DFT-PBEsol predicts that NbCoP (space group Pnma) has a cell volume per atom of 12.4 Å³ per atom.

DFT-r2SCAN gives gamma-manganese(IV) oxide (space group C2/m) (remark: not the ground state) a cell volume per atom of 9.7 Å³ per atom. When it is measured, the volume is 9.73 Å³/atom (diffraction).

r2SCAN+rVV10 predicts that Ta8Cr (space group I4/mmm) has a cell volume per atom of 17.2 Å³ per atom.

PBEsol+SOC predicts that B1 cadmium(II) telluride has a cell volume per atom of 27.0 Å³ per atom. Measurements on CdTe (F-43m) find a volume of 34.01 Å³/atom (diffraction).

SevenNet-l3i5 (machine-learned potential) gives Ca<sub>5</sub>Ir<sub>3</sub>S<sub>6</sub>O<sub>6</sub> (space group P-62m) a cell volume per atom of 17.4 Å³ per atom.

HSE06+D3 predicts that zirconium(IV) sulfide (space group R-3m) has a cell volume per atom of 23.8 Å³ per atom.

DFT-r2SCAN gives Sc<sub>6</sub>Se<sub>5</sub>S (space group C2/m) a cell volume per atom of 20.1 Å³ per atom.

DFT-PBEsol gives Pt3AgAuCu2 (space group P1) a cell volume per atom of 14.5 Å³ per atom.

DFT-r2SCAN predicts that CuZn<sub>2</sub>Al (space group I4/mmm) has a cell volume per atom of 13.7 Å³ per atom.

MACE-MPA-0 (machine-learned potential) predicts that RbInBr2 (space group C2/c) (remark: doubtful: it relaxed to a cell whose proportions differ from the given one's by over 8%) has a cell volume per atom of 42.2 Å³ per atom.

SevenNet-0 (machine-learned potential) gives K<sub>2</sub>TiF<sub>5</sub> (space group Immm) a cell volume per atom of 17.8 Å³ per atom.

PET-OMat-S (machine-learned potential) predicts that Pt<sub>2</sub>Ni<sub>3</sub> (space group I4/mmm) has a cell volume per atom of 12.8 Å³ per atom.

PET-OMat-S (machine-learned potential) gives Ti<sub>2</sub>Ag (space group P2/m) a cell volume per atom of 17.2 Å³ per atom.

DFT-HSE06 predicts that SbGaO<sub>2</sub>Se (space group P4mm) has a cell volume per atom of 16.4 Å³ per atom.

rVV10 gives Pt3S3TeSe2 (space group Cm) a cell volume per atom of 21.8 Å³ per atom.

DFT-r2SCAN gives Pt<sub>2</sub>CuIn (space group I4/mmm) a cell volume per atom of 15.4 Å³ per atom.

DFT-r2SCAN gives La<sub>2</sub>TaN<sub>3</sub>O (space group Immm) a cell volume per atom of 14.9 Å³ per atom.

EAM (force field) gives TaAg<sub>6</sub>Pt<sub>2</sub> (space group Immm) a cell volume per atom of 16.2 Å³ per atom.

DFT-r2SCAN gives K<sub>4</sub>Au<sub>2</sub>PBi (space group Amm2) a cell volume per atom of 32.2 Å³ per atom.

DFT-PBEsol predicts that Pb2SnS2Te (space group P-3m1) has a cell volume per atom of 27.3 Å³ per atom.

r2SCAN+D3(BJ) gives Hf2TiSnS6Se2 (space group Cm) a cell volume per atom of 22.5 Å³ per atom.

PET-OMat-S (machine-learned potential) predicts that CaAuZn3 (space group I4mm) has a cell volume per atom of 20.0 Å³ per atom.

DFT-PBEsol predicts that Zr<sub>2</sub>Ta<sub>2</sub>MoC<sub>5</sub> (space group Imm2) has a cell volume per atom of 11.4 Å³ per atom.

SevenNet-0 (machine-learned potential) predicts that KO<sub>3</sub>Br (space group R3m) has a cell volume per atom of 18.5 Å³ per atom. Measurements on KO3Br (R3m) find a volume of 16.95 Å³/atom (diffraction).

DFT-r2SCAN gives CoNiIr2 (space group P4/mmm) a cell volume per atom of 12.8 Å³ per atom.

N12 predicts that Fr<sub>3</sub>CuAg<sub>2</sub>Sb<sub>2</sub> (space group C2/m) has a cell volume per atom of 37.4 Å³ per atom.

DFT-HSE06 predicts that Sn2SiS4 (space group Cm) has a cell volume per atom of 30.8 Å³ per atom.

DFT-r2SCAN predicts that Sc6RuGe2 (space group P-62m) has a cell volume per atom of 20.4 Å³ per atom.

DFT-r2SCAN predicts that Ti<sub>2</sub>CoCu (space group P4mm) has a cell volume per atom of 13.8 Å³ per atom.

DFT-r2SCAN predicts that Nb4AgSnC2 (space group P-6m2) has a cell volume per atom of 15.5 Å³ per atom.

MACE-MPA-0 (machine-learned potential) predicts that Ti<sub>2</sub>In<sub>3</sub>Al<sub>3</sub> (space group Pmmm) has a cell volume per atom of 18.3 Å³ per atom.

PET-OMat-S (machine-learned potential) predicts that SrPb4SeS4 (space group Imm2) has a cell volume per atom of 27.9 Å³ per atom.